{"formula": "HfWS5", "sg": "I4mm", "xc": "DFT (PBE)", "volume per atom [A^3/atom]": 35.0}
{"formula": "HfSiO4", "sg": "Fmmm", "observed": "HfSiO4 (I41/amd): volume = 10.73 Å³/atom (diffraction)", "xc": "DFT (r2SCAN)", "volume per atom [A^3/atom]": 23.3}
{"formula": "cubic BAs", "sg": "F-43m", "observed": "volume = 13.63 Å³/atom (diffraction)", "xc": "DFT (PBE)", "volume per atom [A^3/atom]": 13.9}
{"formula": "gupeiite (Fe3Si)", "observed": "volume = 11.34 Å³/atom (diffraction)", "xc": "DFT (PBE)", "volume per atom [A^3/atom]": 11.0}
{"formula": "CdZn3Te4", "sg": "P3m1", "xc": "Stillinger-Weber (force field)", "volume per atom [A^3/atom]": 29.7}
{"formula": "SnSiO4", "sg": "F222", "case": "-1% biaxial strain in the (001) plane", "xc": "rigid-ion Morse (force field)", "volume per atom [A^3/atom]": 18.1}
{"formula": "alpha-GaPO4", "observed": "volume = 12.60 Å³/atom (173 K, diffraction)", "xc": "SevenNet-l3i5 (machine-learned potential)", "volume per atom [A^3/atom]": 13.6}
{"formula": "Sc2GaAlN4", "sg": "P4mm", "xc": "PET-MAD-S 1.6 (machine-learned potential)", "volume per atom [A^3/atom]": 10.1}
{"formula": "CrMnPGe", "sg": "Cm", "case": "-1% uniaxial strain along [100]", "xc": "DFT (PBEsol)", "remark": "doubtful", "volume per atom [A^3/atom]": 12.4}
{"formula": "GaAs", "sg": "R-3m", "observed": "GaAs (F-43m): volume = 22.59 Å³/atom (diffraction)", "xc": "DFT (LDA)", "volume per atom [A^3/atom]": 22.5}
{"formula": "Zr4WC5", "sg": "R-3m", "case": "-3% uniaxial strain along [0001]", "xc": "MACE-MPA-0 (machine-learned potential)", "volume per atom [A^3/atom]": 12.4}
{"formula": "Sn4C3Ge", "sg": "Amm2", "xc": "rev-vdW-DF2", "volume per atom [A^3/atom]": 19.9}
{"formula": "ZrMoO5", "sg": "I4mm", "xc": "DFT (PBE)", "volume per atom [A^3/atom]": 19.9}
{"formula": "MgCd2Zn3O6", "sg": "Cm", "case": "at 10 GPa", "xc": "PET-OMat-S+D3(BJ) (machine-learned potential)", "volume per atom [A^3/atom]": 12.5}
{"formula": "GeSiO4", "sg": "I4_1md", "case": "-0.5% uniaxial strain along [110]", "xc": "MACE-MPA-0 (machine-learned potential)", "volume per atom [A^3/atom]": 8.9}
{"formula": "rock-salt LaN", "sg": "Fm-3m", "case": "-1.2% uniaxial strain along [001]", "observed": "unstrained LaN (Fm-3m): volume = 18.50 Å³/atom (diffraction)", "xc": "r²SCAN+rVV10", "volume per atom [A^3/atom]": 18.4}